Calculated properties

* Ba2Au6SiGe (space group P4mm), at 6 GPa: r2SCAN cell length a 6.290 Å, lattice constant c 5.453 Å, calculated density 11.98 g/cm^3, average nearest-neighbor distance ⟨dNN⟩ 2.619 Å, shortest Si–X distance (X in the first shell) 2.406 Å, longest Si bond length in the first coordination shell 2.471 Å
* intermetallic MgZrCoIn (space group F-43m): PBEsol cell length a 6.433 Å, calculated density 7.218 g/cm^3, average nearest-neighbor distance ⟨dNN⟩ 2.786 Å
* Sn2Ge2Si3 (space group R3m): r2SCAN cell length a 4.123 Å, lattice constant c 70.80 Å, calculated density 4.464 g/cm^3, average nearest-neighbor distance ⟨dNN⟩ 2.459 Å, shortest Ge–X distance (X in the first shell) 2.383 Å, longest Ge bond length in the first coordination shell 2.634 Å
* TiRuSi (space group Pnma): r2SCAN cell length a 6.126 Å, b-axis lattice constant 3.977 Å, lattice constant c 7.120 Å, calculated density 6.779 g/cm^3, average nearest-neighbor distance ⟨dNN⟩ 2.486 Å
* MnPd5 (space group Amm2): PBEsol cell length a 4.470 Å, b-axis lattice constant 8.179 Å, lattice constant c 4.739 Å, calculated density 11.25 g/cm^3, average nearest-neighbor distance ⟨dNN⟩ 2.718 Å, shortest Pd–X distance (X in the first shell) 2.709 Å
* ordered W0.5Mo0.5Se2 (space group Cmm2): r2SCAN+rVV10 cell length a 3.316 Å, b-axis lattice constant 13.35 Å, lattice constant c 5.721 Å, calculated density 7.811 g/cm^3, average nearest-neighbor distance ⟨dNN⟩ 2.530 Å
* intermetallic Ru3Pd3Al5Sn (space group Cmm2), +1% (001) biaxial strain: r2SCAN cell length a 4.403 Å, b-axis lattice constant 13.22 Å, lattice constant c 5.951 Å, calculated density 8.402 g/cm^3, average nearest-neighbor distance ⟨dNN⟩ 2.598 Å, shortest Al–X distance (X in the first shell) 2.558 Å
* Mg2TiSiN4 (space group Pmn21), +1.5% biaxial strain in the (001) plane: HSE06 cell length a 6.459 Å, b-axis lattice constant 5.768 Å, lattice constant c 4.961 Å, calculated density 3.245 g/cm^3, average nearest-neighbor distance ⟨dNN⟩ 1.845 Å, shortest Mg–X distance (X in the first shell) 2.043 Å
* Hf3ZrNi4Ga2Sb2 (space group C2): HSE06 cell length a 8.420 Å, b-axis lattice constant 11.89 Å, lattice constant c 5.953 Å, calculated density 9.801 g/cm^3, average nearest-neighbor distance ⟨dNN⟩ 2.544 Å, β (conventional cell) 135.0 deg
* silver palladium oxide (Ag2PdO2) (space group Immm), +1% (010) biaxial strain: r2SCAN cell length a 3.044 Å, b-axis lattice constant 4.522 Å, lattice constant c 10.04 Å, calculated density 8.513 g/cm^3, average nearest-neighbor distance ⟨dNN⟩ 2.136 Å, shortest Ag–X distance (X in the first shell) 2.262 Å; vs experiment: Ag2PdO2 (Immm): a = 3.008 Å (X-ray powder diffraction, on the paper's own axes)
* RhAsS (space group Pmn21): r2SCAN cell length a 3.661 Å, b-axis lattice constant 4.741 Å, lattice constant c 5.815 Å, calculated density 6.906 g/cm^3, average nearest-neighbor distance ⟨dNN⟩ 2.338 Å; vs experiment: RhAsS (pyrite-type derivative): density = 7.22 g/cm³ (298 K, X-ray density)
* sodium niobium oxide (space group P4mm): HSE06 cell length a 3.901 Å, lattice constant c 4.053 Å, calculated density 4.412 g/cm^3, average nearest-neighbor distance ⟨dNN⟩ 2.021 Å; vs experiment: NaNbO3 (natroniobite): density = 4.4 g/cm³ (natural mineral, specific gravity)
* magnesium boron nitride (space group P4/mmm), +1% (001) biaxial strain: HSE06 cell length a 3.107 Å, lattice constant c 7.831 Å, calculated density 2.762 g/cm^3, average nearest-neighbor distance ⟨dNN⟩ 1.748 Å, shortest N–X distance (X in the first shell) 1.339 Å, longest N bond length in the first coordination shell 2.197 Å; vs experiment: Mg3BN3 (tetragonal, high-pressure phase): density = 2.8 g/cm³ (calculated from lattice parameters)
* chromium iridium nitride (Cr3IrN) (space group Pm-3m): PBEsol cell length a 3.770 Å, calculated density 11.22 g/cm^3, average nearest-neighbor distance ⟨dNN⟩ 2.041 Å; vs experiment: a = 3.843 Å
* intermetallic TaCo5Al4 (space group P4/mmm), external pressure of 3 GPa: r2SCAN cell length a 2.782 Å, lattice constant c 14.97 Å, calculated density 8.365 g/cm^3, average nearest-neighbor distance ⟨dNN⟩ 2.442 Å, shortest Al–X distance (X in the first shell) 2.415 Å, longest Al bond length in the first coordination shell 2.449 Å
* tin(IV) selenide (space group R-3m): rev-vdW-DF2 cell length a 3.863 Å, lattice constant c 36.54 Å, calculated density 5.836 g/cm^3, average nearest-neighbor distance ⟨dNN⟩ 2.748 Å; vs experiment: SnSe2 (trigonal, P-3m1): density = 6.01 g/cm³
* intermetallic TiMo2Mn (space group F-43m): PBEsol cell length a 6.076 Å, calculated density 8.725 g/cm^3, average nearest-neighbor distance ⟨dNN⟩ 2.631 Å
* tantalum vanadium oxide (Ta2VO6) (space group P42/mnm), +3% (001) biaxial strain: r2SCAN (remark: not the ground state) cell length a 4.923 Å, lattice constant c 8.950 Å, calculated density 7.792 g/cm^3, average nearest-neighbor distance ⟨dNN⟩ 2.004 Å, shortest Ta–X distance (X in the first shell) 1.981 Å, longest Ta bond length in the first coordination shell 2.044 Å; vs experiment: unstrained Ta2VO6 (P42/mnm): a = 4.667, c = 9.129 Å (diffraction)
* hafnium titanium chromium nitride (HfTi2Cr2N5) (space group R3m), +0.8% (0001) biaxial strain: r2SCAN cell length a 3.067 Å, lattice constant c 36.29 Å, calculated density 7.553 g/cm^3, average nearest-neighbor distance ⟨dNN⟩ 2.126 Å, shortest Hf–X distance (X in the first shell) 2.201 Å, longest Hf bond length in the first coordination shell 2.204 Å
* ordered Zr0.5Ti0.5Te3 (space group P-1): r2SCAN+D3(BJ) cell length a 7.011 Å, b-axis lattice constant 7.035 Å, lattice constant c 10.81 Å, calculated density 6.636 g/cm^3, average nearest-neighbor distance ⟨dNN⟩ 2.836 Å
* Sr2Cu3O5 (space group Immm): r2SCAN cell length a 3.428 Å, b-axis lattice constant 3.917 Å, lattice constant c 18.51 Å, calculated density 5.958 g/cm^3, average nearest-neighbor distance ⟨dNN⟩ 2.078 Å, shortest O–X distance (X in the first shell) 1.921 Å
* HfSi5N8 (space group I-4), +2% (001) biaxial strain: HSE06 cell length a 6.781 Å, lattice constant c 6.399 Å, calculated density 4.865 g/cm^3, average nearest-neighbor distance ⟨dNN⟩ 1.759 Å, shortest N–X distance (X in the first shell) 1.709 Å, longest N bond length in the first coordination shell 1.825 Å
* Fe2Co5Ni5 (space group C2/m), -1% biaxial strain in the (010) plane: PBEsol cell length a 10.28 Å, b-axis lattice constant 3.549 Å, lattice constant c 7.663 Å, calculated density 9.278 g/cm^3, average nearest-neighbor distance ⟨dNN⟩ 2.406 Å, shortest Ni–X distance (X in the first shell) 2.406 Å
* potassium niobium oxide (space group P4mm), -1% (110) biaxial strain: HSE06 cell length a 3.948 Å, lattice constant c 4.092 Å, calculated density 4.686 g/cm^3, average nearest-neighbor distance ⟨dNN⟩ 2.078 Å, shortest Nb–X distance (X in the first shell) 1.830 Å, longest Nb bond length in the first coordination shell 2.262 Å; vs experiment: unstrained KNbO3 (Amm2): density = 4.59 g/cm³ (298 K); unstrained KNbO3 (tetragonal, P4mm): a = 3.997, c = 4.064 Å (phase above 224 C)
* thallium tungsten bromide (Tl2WBr6) (space group Fm-3m), -2% (111) biaxial strain: r2SCAN cell length a 10.25 Å, calculated density 6.612 g/cm^3, average nearest-neighbor distance ⟨dNN⟩ 2.749 Å, shortest W–X distance (X in the first shell) 2.511 Å, longest W bond length in the first coordination shell 2.511 Å, strain perpendicular to the (111) plane 1.394 %
* ordered Sn0.6Si0.4 (space group R3m), +0.8% uniaxial deformation along [11-20]: r2SCAN cell length a 4.329 Å, lattice constant c 52.96 Å, calculated density 4.752 g/cm^3, average nearest-neighbor distance ⟨dNN⟩ 2.575 Å, shortest Sn–X distance (X in the first shell) 2.591 Å, longest Sn bond length in the first coordination shell 2.846 Å
* magnesium scandium tungsten oxide (Mg2ScWO6) (space group R3), R3 ordering, 100% unlike pairs: r2SCAN cell length a 5.183 Å, lattice constant c 14.06 Å, calculated density 5.687 g/cm^3, average nearest-neighbor distance ⟨dNN⟩ 1.995 Å
* magnesium lead selenide (MgPb5Se6) (space group R32): r2SCAN cell length a 8.794 Å, lattice constant c 18.31 Å, calculated density 6.231 g/cm^3, average nearest-neighbor distance ⟨dNN⟩ 2.864 Å
* intermetallic Pt3In (space group I4/mmm), +0.8% uniaxial deformation along [110]: r2SCAN cell length a 4.095 Å, lattice constant c 7.790 Å, calculated density 17.79 g/cm^3, average nearest-neighbor distance ⟨dNN⟩ 2.826 Å, shortest In–X distance (X in the first shell) 2.826 Å, longest In bond length in the first coordination shell 2.908 Å; vs experiment: unstrained Pt3In (yixunite, Pm-3m): density = 18.33 g/cm³
* phosphorus pentaiodide (space group P4/nmm), external pressure of 2 GPa: r2SCAN+D3(BJ) cell length a 8.192 Å, lattice constant c 6.362 Å, calculated density 5.176 g/cm^3, average nearest-neighbor distance ⟨dNN⟩ 2.570 Å, shortest I–X distance (X in the first shell) 2.422 Å, longest I bond length in the first coordination shell 2.644 Å
* NiAs-type niobium monosulfide, +1.5% uniaxial deformation along [1-100]: r2SCAN cell length a 3.329 Å, lattice constant c 6.611 Å, calculated density 6.611 g/cm^3, average nearest-neighbor distance ⟨dNN⟩ 2.526 Å, shortest S–X distance (X in the first shell) 2.526 Å, longest S bond length in the first coordination shell 2.530 Å; vs experiment: unstrained NbS (NiAs type, P63/mmc): a = 3.32, c = 6.46 Å (298 K)
* titanium nickel silicide (Ti2Ni3Si4) (space group P-3m1): r2SCAN cell length a 3.804 Å, lattice constant c 10.08 Å, calculated density 5.051 g/cm^3, average nearest-neighbor distance ⟨dNN⟩ 2.318 Å